Calculated properties

* AlO3H3 (space group R3c), treated as non-magnetic: r2SCAN+rVV10 ρ_calc 2.74 g/cm³, cohesive energy Ec 4.66 eV per atom; vs experimental value: AlO3H3 (P21/c): cohesive energy = 716.42 kcal/mol (enthalpy of atomisation at 298.15 K); AlO3H3 (phase not stated): density = 2.4 g/cm³ (288 to 298 K)
* CsMnF4 (space group P4/mbm): GGA-PBE magnetic moment 0.67 μB/atom
* VTa2Ti2C5 (space group I4/mmm): r²SCAN incompressibility 298 GPa
* BaLaCu4O8 (space group Immm): HSE Eg^HSE06 0.00 eV
* Co5Li3O8 (space group R-3m): r²SCAN calculated bandgap 0.92 eV
* Rb2ReCl6 (space group Fm-3m): r2SCAN+rVV10 volume 26.8 Å³ per atom
* FeNa4O5 (space group P4/n): r2SCAN+U mass loss as O2 in the first decomposition step 7.0 %
* RuP3 (space group P-1): r2SCAN+rVV10 magnetic moment 0.00 μB/atom
* Co3Ta2Si (space group P63/mmc): r²SCAN ρ_calc 12.55 g/cm³, formation energy with respect to competing phases 11 meV atom⁻¹, cohesive energy Ec 6.19 eV per atom, DOS at the Fermi level 0.92 per eV per atom
* Li2Mn(SO4)F2 (space group P-1): r²SCAN largest atom-resolved magnetic moment 4.17 Bohr magnetons, Js 0.00 T, energy of the lowest non-ferromagnetic order relative to the ferromagnetic state -4 meV per magnetic atom
* Fe3Mn2F15 (space group C2): r2SCAN+U magnetic moment 0.00 μB/atom
* Mn2Ca8Se3S7 (space group R-3m): r2SCAN+rVV10 volume 22.5 Å³ per atom
* CoNaKO3 (space group Cmcm): r2SCAN+U ΔHf -1.40 eV per atom
* VBaS3 (space group Cmc21): a test of r2SCAN's magnetic order (no splitting calculated) average altermagnetic spin splitting (HSE06) 0.000 eV
* CsNO2 (space group Amm2): r2SCAN+rVV10 magnetic moment 0.00 μB/atom
* K3NaO2 (space group P-4m2): r²SCAN magnetic moment 0.00 μB/atom
* IrTeI (space group P42/mmc): r2SCAN+rVV10 ρ_calc 8.63 g/cm³, formation energy with respect to competing phases 72 meV atom⁻¹, cohesive energy Ec 4.04 eV per atom, DOS at the Fermi level 0.08 per eV per atom
* HfCs2Te6 (space group R32): r2SCAN+rVV10 ρ_calc 4.89 g/cm³, formation energy with respect to competing phases 132 meV atom⁻¹, cohesive energy Ec 3.32 eV per atom
* RhNbSb (space group Pnma): GGA-PBE volume 18.0 Å³ per atom
* ScBe3N3 (space group P63/mmc): r²SCAN calculated bandgap 1.66 eV
* Rb2C2O5 (space group P-1): r²SCAN volume 17.3 Å³ per atom
* AgLuOTe (space group P4/nmm): r2SCAN+rVV10 magnetic moment 0.00 μB/atom
* NiHPO4·3H2O (space group P1): r2SCAN+U+rVV10 calculated bandgap 4.61 eV
* TiLuNaO4 (space group P4/nmm): HSE magnetic moment 0.00 μB/atom
* MoO3 (space group P1): r2SCAN+rVV10 calculated smallest direct band-gap energy Eg,dir 1.35 eV; vs experimental value: MoO3 (orthorhombic alpha-MoO3, Pnma): smallest direct gap = 3.2 eV (nanostructure, diffuse reflectance spectroscopy)
* VCr2O6 (space group Pna21): r2SCAN+U magnetic moment 0.56 μB/atom
* Rh2BaSi2 (space group I4/mmm): GGA-PBE volume 20.7 Å³ per atom
* MoBe2ZnN4 (space group I-4): r2SCAN, on the structure from r2SCANh, of the electrons alone, at long wavelengths r2SCAN refractive index 2.621, r2SCAN birefringence 0.025
* Li2Cu(CN)3 (space group R3m): r²SCAN ρ_calc 2.21 g/cm³, formation energy with respect to competing phases 299 meV atom⁻¹, cohesive energy Ec 5.05 eV per atom
* RhLa2I2 (space group R-3m): r2SCAN+rVV10 magnetic moment 0.00 μB/atom
* V2Ag3F14 (space group R-3m): r2SCAN+U (remark: the magnetic order is undecided) magnetic moment 0.05 μB/atom
* Ti8Rh3B6 (space group Cmmm): r²SCAN magnetic moment 0.00 μB/atom